Calculated properties

We ran PET-OMAD-S (machine-learned potential) on V₅Ru₃ (space group P4/mmm) and found that its volume per atom is 13 Å3/atom.

We ran rev-vdW-DF2 on ordered Ga₀.₇₅Al₀.₂₅Se₀.₆₂₅S₀.₃₇₅ (space group P3m1) (under an applied pressure of 4 GPa) and found that its calculated Eg is 0.8 eV.

When CsY₂Br₇ (space group Cmmm) is calculated with HSE06, the ΔEf is -2.1 eV atom⁻¹.

When 6H-ZnS is calculated with PBEsol, the static dielectric constant κ is 9. Experiment gives ZnS (F-43m) a static permittivity of 8.9 (300 K, oscillator fit to infrared reflectivity).